How well do first-principles methods describe Sr2TmTaO6 (P21/c)?

Volume: calculated: HSE06 13.79 Å³/atom; r²SCAN 13.81 Å³/atom; PBE 14.12 Å³/atom | measured: 13.90 Å³/atom (diffraction)